Computed values

Within HISS, the Nb-Ru compound Nb2Ru (I4/mcm) (on the lattice of Nb2Fe) is found to have a lowest zone-center optical phonon frequency (negative if imaginary) of 105.7 cm⁻¹.

Within optB88-vdW, Hg2GeTe4 (I-4) is found to have a lowest zone-center optical phonon frequency (negative if imaginary) of 28.88 cm⁻¹.

Within rVV10, H2Hg2O3 (P-3m1) is found to have a lowest zone-center optical phonon frequency (negative if imaginary) of -159.5 cm⁻¹.

Within N12, CdHgSeTe (Pm) (+1.6% uniaxial strain along [001]) is found to have a lowest zone-center optical phonon frequency (negative if imaginary) of 24.24 cm⁻¹.

Within BEEF-vdW, the cesium magnesium rhodium chloride CsMgRhCl6 (P312) is found to have a lowest zone-center optical phonon frequency (negative if imaginary) of 41.99 cm⁻¹.

Within GGA-PBEsol, the Ni-Al compound Ni2Al (Cmc21) is found to have a lowest zone-center optical phonon frequency (negative if imaginary) of 83.06 cm⁻¹.

Within HSE, the indium tin antimonide InSnSb (P63mc) is found to have a lowest zone-center optical phonon frequency (negative if imaginary) of 45.11 cm⁻¹.

Ir2CuZn3 (Cmmm) (on the lattice of Ir2AuZn3) was studied in GGA-PBEsol, where its lowest zone-center optical phonon frequency (negative if imaginary) equals 44.33 cm⁻¹.

Within HSE, BaCa2SeO6 (R-3) (-2% biaxial strain in the (0001) plane) is found to have a lowest zone-center optical phonon frequency (negative if imaginary) of 95.51 cm⁻¹.

the sodium silver oxide NaAgO2 (C2/c) was studied in SevenNet-l3i5+D3(BJ) (machine-learned potential), where its lowest zone-center optical phonon frequency (negative if imaginary) equals 103.9 cm⁻¹.

Zr2GeN (P63/mmc) was studied in PET-OMat-S (machine-learned potential), where its lowest zone-center optical phonon frequency (negative if imaginary) equals 78.91 cm⁻¹.

Within LDA, rutile GeO2 (P42/mnm) (-1% uniaxial strain along [110]) is found to have a lowest zone-center optical phonon frequency (negative if imaginary) of 147.7 cm⁻¹, a ⟨ε∞⟩ of 4.300 and a zero-frequency electronic refractive index (directional average) of 2.074. As measured, unstrained GeO2 (P42/mnm) has an electronic permittivity of 4.1 (in the basal plane). As measured, unstrained GeO2 (tetragonal, rutile, P42/mnm) has a refractive index of 2.05.

ordered Hf0.5Ti0.5NbN (Pm) was studied in GGA-PBEsol, where its lowest zone-center optical phonon frequency (negative if imaginary) equals 133.1 cm⁻¹, its electron-phonon interaction constant lambda equals 0.348 and its mean free path of electrons at 300 K equals 5.162 nm.

Within GGA-PBEsol, the yttrium bismuth oxide YBiO4 (C2/c) is found to have a lowest zone-center optical phonon frequency (negative if imaginary) of 99.33 cm⁻¹.

Within r²SCAN, Sr2ZnSbAs (Cmc21) is found to have a lowest zone-center optical phonon frequency (negative if imaginary) of 49.12 cm⁻¹, a lattice thermal conductivity at 300 K, averaged over x, y and z of 1.706 W/(m K) and a direction-averaged lattice contribution to the thermal conductivity at 300 K with every element isotopically pure of 1.720 W/(m K).

W3Te5S (Cm) was studied in r²SCAN+rVV10, where its lowest zone-center optical phonon frequency (negative if imaginary) equals 34.69 cm⁻¹.